DFT results

compound & symmetry & system & theory & remark & result & experiment \\
\hline
cubic PbNi$_4$Hf$_4$Si$_3$ & P$\bar{4}$3m & neutral nickel-on-hafnium antisite (site 2 of 2), 24-site supercell, all Δμ = 0 relative to the elemental phases & DFT (PBE) & doubtful: it includes the strain energy of another functional's geometry & formation enthalpy 3.62 eV & - \\
trigonal TiO$_2$ & P3$_2$21 & (10$\bar{1}$1) facet, thickness t = 3.9 Å & r2SCAN+rVV10 & - & electron affinity 4.73 eV & TiO2 (rutile, P42/mnm): electron affinity 4 eV (single crystal, vacuum-reduced n-type, derived using Au work function 4.9 eV, Au Schottky barrier height) \\
arsenopyrite (FeAsS) & - & (010) facet, thickness t = 5.6 Å & r2SCAN meta-GGA & doubtful & calculated E$_{gap}$ 0.42 eV & bulk FeAsS (P21/c): band gap 0.78 eV \\
CdMg$_3$I$_8$ & - & freestanding sheet & PBE+D4 & - & electron affinity 3.99 eV & - \\
orthorhombic ZrHf$_3$O$_8$ & Amm2 & silicon incorporated on the hafnium sublattice (site 1 of 2), site fraction 1/6 & PBE0@PBE & - & calculated widest gap in the density of states around E$_F$ 6.644 eV; calculated E$_{gap}$ (HOMO-LUMO) 6.644 eV & - \\
tetragonal AlLaCaO$_4$ & I4mm & neutral calcium-site vacancy, 35-site supercell, all Δμ = 0 relative to the elemental phases & MACE-MPA-0 (machine-learned potential) & - & formation enthalpy 6.93 eV & - \\
wolframite-type WNiO$_4$ & - & - & DFT (PBE) & - & average volume per atom 10.9 A^3/atom & volume 10.65 Å³/atom (diffraction) \\
trigonal Zn$_3$CdO$_4$ & P3m1 & (11$\bar{2}$0) facet, thickness t = 5.0 Å & DFT (PBE) & - & ⟨d$_{NN}$⟩ 1.949 Å; film thickness t from the outermost nuclear positions 3.753 Å; minimum interatomic distance 1.879 Å & - \\
Ta2AsP & Imm2 & (010) surface, 5.1 Å film & DFT (PBEsol) & - & WF 4.58 eV & - \\
orthorhombic Ir$_3$RhO$_8$ & Cmmm & - & DFT-LDA & - & a-axis length 6.271 Å; b lattice parameter 6.295 Å; c-axis lattice parameter 6.242 Å & - \\
CuCd2GaS4 & I-42m & Ag substituting for Cu, 1 in 5 & DFT (PBE) & - & energy of substitution 0.14 eV & - \\
Hf$_4$SeS$_3$Te$_4$ & - & freestanding sheet & AM05 & doubtful: it includes the strain energy of another functional's geometry & E$_f$ -1.16 eV atom⁻¹ & - \\
orthorhombic MgSr & Cmmm & - & r2SCAN meta-GGA & - & ρ 2.516 g cm⁻³; ⟨d$_{NN}$⟩ 3.631 Å; Sr–neighbour distance averaged over the 12 closest atoms 3.817 Å; Mg–neighbour distance averaged over the 12 closest atoms 3.817 Å & - \\
thenardite (Na$_2$SO$_4$) & - & (001) facet, thickness t = 12.5 Å & DFT (PBE) & - & ionization potential 6.98 eV & - \\
tetragonal MgK$_2$Cl$_4$ & I4/mmm & (100) facet, thickness t = 7.4 Å & DFT (PBEsol) & - & ⟨d$_{NN}$⟩ 2.629 Å; film thickness t from the outermost nuclear positions 5.448 Å; minimum interatomic distance 2.407 Å & - \\
hexagonal Al$_2$ScAs$_3$ & P$\bar{6}$m2 & lead incorporated on the aluminum sublattice, Pb doping level: 12.5% & RPBE & - & mean density of states in a window of roughly ±0.4 eV centred on E$_F$ 0.322 states/eV per atom & - \\